compound; space group; case; functional; remark; result; experiment
CuAu-ordered Ga0.5Al0.5N; -; biaxially strained by +3% in the (110) plane, cell otherwise fixed; DFT (PBEsol); -; computed band gap 2.3 eV; -
ordered Mg0.5Zn0.5O; R3m; -1% biaxial strain parallel to (10-10); DFT (PBE); without LO-TO splitting; highest zone-center phonon 536 cm-1; -
Sr2InVO6; P4/mmm; -; rSCAN; -; computed band gap 0.0 eV; -
Ca2ZrRuO6; P4/mmm; -; DFT (PBEsol); not the ground state; "density 4.819 g/cm³; mean distance to the nearest neighbour 2.128 Å; lattice constant a 3.989 Å; lattice constant c 7.979 Å; mean distance from the Ca site to its 12 nearest neighbours 2.821 Å"; -
GeSb2S4; R3m; uniaxially strained by -1% along [0001]; LAK; -; electron effective mass 0.29 m_e; -
GeSi11; Cm; +2.4% biaxial strain parallel to (001); DFT (PBE); -; volume 21 Å³/atom; -
GaTaC2; P63mc; -; DFT (PBE); -; hole mass (harmonic mean over directions) 0.937 m_e; -
TaC (tantalum monocarbide); P63mc; initial symmetry P63mc, configuration 2; DFT (PBEsol); -; "density of states within about 0.2 eV of the Fermi level 0.354 states/eV per atom; energy relative to the P3m1 structure -2.81 meV/atom"; -
GaAl4P2Sb3; R3m; -1.5% biaxial strain in the (10-10) plane; DFT (PBEsol); -; volume 25 Å³/atom; -
FePt2Ni; P2/m; -; PET-OMat-S (machine-learned potential); -; bulk modulus 140 GPa; -
Li6Mn5O10; P1; -; DFT (r2SCAN); -; largest spin moment on one atom 4.460 μB; -
WC-type niobium mononitride; -; under 10 GPa; DFT (PBE); -; change in volume -2.952 %; -
In4PO4I; C2/m; -; MACE-MPA-0 (machine-learned potential); -; volume 20 Å³/atom; -
NbMo2; I4/mmm; -; DFT (PBE); -; formation energy -0.1 eV/atom; -
TiVO4; P21/c; -; DFT (r2SCAN); -; largest spin moment on one atom 0.985 μB; -
B1 chromium mononitride; -; -; DFT (PBEsol); not the ground state; "density of states within about 0.2 eV of the Fermi level 1.118 states/eV per atom; mean Fermi velocity 2.606 10⁵ m/s; spin polarisation near the Fermi level 51.69 %; shear modulus (Hill average) 101.5 GPa; Young's modulus (Hill average) 264.6 GPa; elastic constant C11 458.8 GPa"; "Young's modulus 400 GPa (B1-NaCl); CrN (Fm-3m): C11 540 GPa (film, X-ray diffraction strain analysis of a polycrystalline coating)"
KClF4 (potassium tetrafluorochlorate(III)); I4/mcm; -; DFT (r2SCAN); doubtful; lattice constant c 10.75 Å; a = 6.18, c = 10.94 Å (KBrF4 type)
LaLuAl2O6; P-3m1; -; DFT-LDA; -; hole mass (harmonic mean over directions) 1.696 m_e; -
AgSbBr4; -; sheet; DFT (r2SCAN); -; computed band gap 1.7 eV; -
TlBr (thallous bromide); -; ultrathin sheet; PET-OMAD-S (machine-learned potential); -; lowest optical phonon at the zone centre (negative if imaginary) 21.08 cm⁻¹; -
CaSO4; F-43m; +1% uniaxial strain along [001]; DFT (PBE); "doubtful: differences from other cells or methods may come from unequal k-meshes, smearings or other settings; without LO-TO splitting"; highest zone-center phonon 1071 cm-1; unstrained CaSO4 (Cmcm): highest zone-centre phonon 1160 cm⁻¹ (Raman)
Ca3VO4; Pm-3m; -; DFT (r2SCAN); doubtful; electron effective mass 1.73 m_e; -
ZnPbS2; P4mm; under 2 GPa; rev-vdW-DF2; -; computed band gap 0.0 eV; -
CaHgOS; P63mc; -0.8% biaxial strain in the (0001) plane; DFT (r2SCAN); -; "energy relative to the unstrained cell 0.917 meV/atom; mean in-plane stress, positive in tension -0.936 GPa"; -
K2ZnSiH8; P3m1; -; PBE+D3(BJ); doubtful; hole mass (harmonic mean over directions) 1.950 m_e; -
MnCoNi2; Pmmm; uniaxially strained by -1.2% along [100]; PET-OMat-S (machine-learned potential); -; volume 11 Å³/atom; -
PtTe; R-3m; uniaxially strained by +3% along [1-100]; DFT-LDA; -; "density of states within about 0.2 eV of the Fermi level 0.496 states/eV per atom; mean Fermi velocity 7.720 10⁵ m/s; energy relative to the unstrained cell 5.170 meV/atom; uniaxial stress, positive in tension 2.430 GPa"; -
K2TaNbO6; R3m; -; SevenNet-0 (machine-learned potential); -; volume 13 Å³/atom; -
BaMnSb2; I4/mmm; -; DFT (PBEsol); -; "lattice constant a 4.379 Å; lattice constant c 24.07 Å; density 6.271 g/cm³; mean distance to the nearest neighbour 2.999 Å; shortest distance from Sb to its first shell of neighbours 2.687 Å; longest distance from Sb to its first shell of neighbours 3.097 Å"; a = 4.53, c = 24.34 Å (D023)
SrAl2ZrO6; Imm2; biaxially strained by +1.6% in the (001) plane, cell otherwise fixed; RPBE; -; hole mass (harmonic mean over directions) 1.270 m_e; -
K2VNbS6; P4/m; under 6 GPa; DFT (PBE); -; "lattice constant a 6.453 Å; lattice constant c 4.794 Å; density 3.447 g/cm³; mean distance to the nearest neighbour 2.457 Å; mean distance from the V site to its 6 nearest neighbours 2.320 Å"; -
InCl; -; sheet; HSE06@PBE; -; ionization potential 5.7 eV; -